Simulation summary

BaPd2Ga [Pmmn] was studied in r2SCAN+rVV10, where its magnetic moment per atom equals 0.0 μB per atom.
Within r2SCAN+rVV10, Ag5SbSe4 [Cmc2_1] is found to have a ΔEf of -0.2 eV/atom.
NaCl-type AgI was studied in r2SCAN+rVV10, where its atomic volume equals 28 Å³/atom. When AgI (P6mm) is measured, the volume is 34.45 Å³/atom (diffraction).
Within hybrid DFT (HSE06), Li6MgMoO6F2 [Fm-3m] is found to have a calculated minimum direct band gap of 3.96 eV.
ThSbS [Pnma] was studied in DFT (r2SCAN), where its density equals 8.17 g cm⁻³, its energy above the convex hull of competing phases equals 126 meV per atom, its cohesive energy Ec equals 5.31 eV/atom and its DOS at the Fermi level equals 0.41 per eV per atom.
Within DFT (r2SCAN), Sr2RhSi3 [Fmmm] is found to have a ΔEf of -0.6 eV/atom.
Within DFT (r2SCAN), K4CuO2Br2 [Ibam] is found to have a max. atomic moment of 0.59 Bohr magnetons, a saturation magnetisation μ_0M_s of 0.00 T and a FM stabilisation energy against the most favourable competing order of -8 meV per magnetic atom.
Cr5CoB4 [P4/m] was studied in DFT (PBE), where its ΔEf equals -0.4 eV/atom.
CsLiWO4 [R3] was studied in DFT (PBE), where its atomic volume equals 22 Å³/atom.
Within DFT (r2SCAN), B8 BaO is found to have a density of 6.20 g cm⁻³, an energy above the convex hull of competing phases of 15 meV per atom and a cohesive energy Ec of 5.18 eV/atom. Experiment gives BaO (Fm-3m) a cohesive energy of 5.15 eV per atom (from formation heats). Experiment gives BaO (rock salt, Fm-3m) a density of 5.992 g/cm³ (298 K, X-ray density).
Within r2SCAN+rVV10, RbPbCl3 [Pnma] is found to have a ΔEf of -1.8 eV/atom.
Within DFT (PBE), Fe2Hf3Ta2O13 [Cm] is found to have an energy above the convex hull of competing phases of 77 meV per atom and a cohesive energy Ec of 6.99 eV/atom.
Within r2SCAN linear response, Monte Carlo, LiMnAuAl [F-43m] (transition: Curie) is found to have a Curie temperature from linear response of 989 K.
Within DFT (PBE), Tl2ThCl6 [Fd-3m] is found to have a ΔEf of -1.7 eV/atom.
Within DFT (r2SCAN), gamma'-MoC is found to have a density of 8.75 g cm⁻³, an energy above the convex hull of competing phases of 28 meV per atom, a cohesive energy Ec of 6.75 eV/atom and a DOS at the Fermi level of 0.32 per eV per atom. Experimentally, MoC (hexagonal) has a density of 9150 kg/m³.
Co2Be7Si2 [Cm] was studied in DFT (PBE), where its density equals 4.04 g cm⁻³, its energy above the convex hull of competing phases equals 49 meV per atom, its cohesive energy Ec equals 4.30 eV/atom and its DOS at the Fermi level equals 0.06 per eV per atom.
Within DFT (r2SCAN), SrBC2Br [P2_1] is found to have a magnetic moment per atom of 0.0 μB per atom.
Cs2CoO3 [C2/m] was studied in PET-OMat, harmonic (on a structure that the potential relaxed and DFT didn't), where its lowest Γ-point optical phonon frequency from a machine-learned potential (negative if imaginary) equals 19 cm⁻¹, its ω_max(Γ) (MLIP, no LO-TO splitting) equals 656 cm⁻¹, its minimum phonon frequency over cell-doubling q-points with a machine-learned interatomic potential (negative values denote imaginary frequencies) equals 12 cm⁻¹, its most negative phonon frequency (MLIP, 0 if no imaginary modes) equals 0 cm⁻¹, its maximum phonon frequency (machine-learning potential) equals 684 cm⁻¹ and its average phonon frequency from a machine-learning interatomic potential equals 214 cm⁻¹.
Within DFT (r2SCAN), CsPd2F5 [Imma] is found to have a density of 5.32 g cm⁻³, an energy above the convex hull of competing phases of -10 meV per atom and a cohesive energy Ec of 3.54 eV/atom.
Na3BP2 [C2/c] was studied in r2SCAN+rVV10, where its magnetic moment per atom equals 0.0 μB per atom.
Within DFT (PBE), CsH2AsO4 [Fdd2] is found to have an atomic volume of 17 Å³/atom. When CsH2AsO4 (Fdd2) is measured, the volume is 15.72 Å³/atom (diffraction).
Within DFT (PBE), MnSnF6 [R-3] is found to have a magnetic moment per atom of 0.0 μB per atom.
Within r2SCAN+U, AlCrF6 [R-3] is found to have a shear modulus of 56.1 GPa and an E of 117 GPa.
Within DFT (PBE), DyMg8 [P-3m1] is found to have a bulk modulus K of 35 GPa.
Within hybrid DFT (HSE06), Mg2FeH6 [Fm-3m] is found to have a calculated VBM–CBM gap of 4.2 eV.
Within optB86b-vdW, (PHI3)(PO2I2) [P1] is found to have a magnetic moment per atom of 0.0 μB per atom.
CsKPdAs2 [Cmcm] was studied in hybrid DFT (HSE06), where its calculated VBM–CBM gap equals 1.5 eV.
Within DFT (r2SCAN), Rb2Li4UO6 [P-3m1] is found to have a ΔEf of -2.3 eV/atom.
LaB3O6 [C2] was studied in DFT (r2SCAN), where its atomic volume equals 10 Å³/atom. Measurements on LaB3O6 (C2/c) find a volume of 10.60 Å³/atom (diffraction).
Li4SbS2Br3 [P2_1/m] was studied in DFT (r2SCAN), where its atomic volume equals 21 Å³/atom.
Within r2SCAN+U, Sr2MnCrO6 [P4/mmm] is found to have a calculated minimum direct band gap of 0.50 eV.
SrLuAlO4 [C2/m] was studied in DFT (r2SCAN), where its atomic volume equals 12 Å³/atom.